First-principles data

KSrCO3F (P-6m2, no. 187), +1% (11-20) biaxial strain / PBE0@PBE / theoretical band gap: 6.6 eV; vs experiment: unstrained KSrCO3F (P-6m2): optical gap 6.36 eV (single crystal, UV transmission cut-off wavelength)
GaAlNP (Pmc21) / revPBE+D3 / theoretical band gap: 0.3 eV
LiNaO (P4/nmm, no. 129), -2.4% (001) biaxial strain / PBE+D3(BJ) / theoretical band gap: 3.7 eV
CrCl3, sheet, +2% biaxial strain in its plane / DFT-LDA / theoretical band gap: 1.6 eV
ScIn2GaO6 (R3) / DFT (PBEsol) / theoretical band gap: 2.1 eV
hafnium zirconate (P21/m, no. 11) / PBEsol0 / theoretical band gap: 6.6 eV
wurtzite ZnO (P63mc) / HSE06@PBE / theoretical band gap: 2.6 eV; vs experiment: band gap 3.4 eV (wurtzite, 300 K)
LaBi3O8 (Cm), +1.5% biaxial strain in the (100) plane / r2SCAN meta-GGA / theoretical band gap: 1.1 eV
CdZn4O5 (R3m, no. 160) / DFT (PBE) / theoretical band gap: 0.2 eV
ScGaN2 (R-3m, no. 166), fixed ScInN2 cell / DFT-LDA / theoretical band gap: 1.4 eV
dicalcium nitride hydride (P-3m1, no. 164), -1% [0001] uniaxial strain / GW (G0W0 from PBE) / theoretical band gap: 2.4 eV
SnSi2Ge3 (I-4m2), +1% biaxial strain in the (001) plane / HSE06 hybrid DFT / theoretical band gap: 0.8 eV
KLaHfTiO6 (F-43m, no. 216) / PBE0 / theoretical band gap: 4.6 eV
ZrTi3O8 (P-4m2, no. 115), +1.5% uniaxial deformation along [110], cell otherwise fixed / MS2 / theoretical band gap: 2.4 eV
BaSrHf2O6 (Pmm2, no. 25) / PBE0+D3(BJ)-ATM / theoretical band gap: 6.0 eV
MnBi2Te4, two-dimensional crystal / LDA (VWN) / theoretical band gap: 0.4 eV